Computed values

With HISS, we obtain for Zn2TaTi (No. 123) a calculated bandgap energy of 0.00 eV.

Calculations on Al2Mg2Ca (No. 139) with HSE12s yield a calculated bandgap energy of 0.00 eV.

As measured, In0.75Ga0.25P (P63mc) has a band gap of 1.6 eV (nanostructure, 10 K, photoluminescence assigned to band-to-band emission). Calculations on In3GaP4 (R3m) with HISS yield a calculated bandgap energy of 1.67 eV.

Calculations on InPd3 (No. 221) (+1.6% [110] uniaxial strain, lateral dimensions fixed) with hybrid DFT (HSE06) yield a calculated bandgap energy of 0.00 eV.

Calculations on In2AgAsSe2 (No. 119) with MN15-L yield a calculated bandgap energy of 0.17 eV.

Calculations on TaAuO3 (No. 167) with PBEsol+U yield a calculated bandgap energy of 0.95 eV.

Calculations on SrCaAl2Si2O8F2 (C2) with PBEsol+D3(BJ) yield a calculated bandgap energy of 5.23 eV.

With HISS, we obtain for InBa3N3 (No. 176) a calculated bandgap energy of 1.41 eV.

When Cd0.75Hg0.25Te (alloy, F-43m) is measured, the optical gap is 1.03 eV (film, electrodeposited, annealed at 300 C, optical absorption). Calculations on Cd3HgTe4 (P-43m) with DFT (r2SCAN) yield a calculated bandgap energy of 0.69 eV.

With DD-PBE0, we obtain for Sc2AlInO6 (P21/c) a calculated bandgap energy of 6.58 eV.

With revTPSS, we obtain for Ti2HgBr4 (C2/m) a calculated bandgap energy of 0.21 eV.

Calculations on La2PdSi3 (C2) with SCAN yield a calculated bandgap energy of 0.00 eV.

Calculations on TiCo2Pt (P4/mmm) (-0.75% biaxial strain in the (001) plane) with PBEsol+SOC yield a calculated bandgap energy of 0.00 eV.

With HSEsol, we obtain for GaPd2Ba (No. 166) a calculated bandgap energy of 0.00 eV.

Calculations on Al3RhIr2 (No. 65) (+2% biaxial (001) strain at constant perpendicular cell length) with hybrid DFT (HSE06) yield a calculated bandgap energy of 0.00 eV.

With DFT (r2SCAN), we obtain for Bi2K5Cs (No. 156) a calculated bandgap energy of 0.33 eV.

With DFT (LDA), we obtain for Mg4SnC2Sb (P-6m2) a calculated bandgap energy of 0.00 eV.

With hybrid DFT (HSE06), we obtain for Co2CaSiSb (No. 42) a calculated bandgap energy of 0.00 eV.

Calculations on AlInAgZr (No. 47) with DFT (LDA) yield a calculated bandgap energy of 0.00 eV.

With OFR2, we obtain for Mo6B3C (No. 38) a calculated bandgap energy of 0.00 eV.

With hybrid DFT (HSE06), we obtain for ReTiB2 (Amm2) a calculated bandgap energy of 0.00 eV.

Calculations on BiIn2SbS2 (No. 8) with B1WC yield a calculated bandgap energy of 1.43 eV.

Calculations on NiTa (No. 129) (ε_biax = +1.5% in the (001) plane) with mBEEF yield a calculated bandgap energy of 0.00 eV.

Calculations on Sc6Bi2SbS3 (C2/m) (+0.8% uniaxial strain along [010]) with hybrid DFT (HSE06) yield a calculated bandgap energy of 0.00 eV.